Simulation summary

## rock-salt TlBr (Fm-3m), -1.2% uniaxial strain along [001]
DFT-PBEsol results
remark: without LO-TO splitting
highest phonon wavenumber at q = 0 (without LO–TO splitting): 67 cm-1
experiment: unstrained TlBr (Pm-3m): zone-centre TO phonon = 43 cm⁻¹ (table mostly at 300 K)

## ordered Sc0.5In0.5N (P4/mmm, no. 123), uniaxially strained by +1% along [001], zero transverse strain
HSEsol results
calculated Eg: 1.71 eV

## C2Nb2Sr (P2/m, no. 10), (001) biaxial strain, ε = -2%
DFT-PBEsol results
volume: 16.6 Å3/atom

## AlInO3 (P63/mmc, no. 194), (0001) biaxial strain, ε = +0.5%
HSE06@PBE results
calculated lowest direct bandgap: 4.283 eV

## CoFe2Ni (Fm-3m, no. 225), under an applied pressure of 12 GPa
DFT-PBEsol results
net spin moment: 1.92 μ_B/atom

## Al3AsP2 (Imm2, no. 44)
DFT-PBEsol results
ρ_calc: 2.837 g/cm3
mean nearest-neighbour distance: 2.382 angstrom
a-axis lattice constant: 3.918 angstrom
b: 11.75 angstrom
c-axis length: 5.538 angstrom
avg. NN distance at the Al site (4 neighbors): 2.399 angstrom

## AuBiF4 (Cmmm, no. 65)
DFT (r2SCAN) results
volume: 19.2 Å3/atom

## ordered Ta0.5Nb0.5C (R-3m, no. 166), (0001) biaxial strain, ε = +3%
DFT-PBE results
lowest optical-branch frequency at the BZ center (negative for an imaginary mode): 92.16 cm-1

## Zn2GaAl3O8 (Cm)
DFT-PBEsol results
E_f: -2.36 eV per atom

## Si
HSE06@PBE results
calculated Eg: 1.16 eV
experiment: band gap = 1.12 eV (adamantine, 300 K)

## SiC (Pmma)
DFT-PBEsol results
volume: 10.7 Å3/atom
experiment: SiC (R3m): volume = 10.33 Å³/atom (diffraction)

## Al7Co (Pmmm, no. 47)
DFT-PBEsol results
a-axis lattice constant: 2.805 angstrom
b: 3.792 angstrom
c-axis length: 11.07 angstrom
ρ_calc: 3.494 g/cm3
mean nearest-neighbour distance: 2.629 angstrom
min. Al–1NN distance: 2.463 angstrom